Crystal, Symmetry, Functional, Volume [Å³/atom], measured
hexagonal Mn3Co3AsP2, P-62m, DFT (PBE), 11.9, -
trigonal In2SeS, P-3m1, r2SCAN+D4, 28.3, -
cubic AlGa3Sb4, P-43m, PET-OMAD-S (machine-learned potential), 28.7, -
rhombohedral RbSmS2, R-3m, DFT (PBEsol), 27.8, "volume 28.34 Å³/atom (293 K, diffraction)"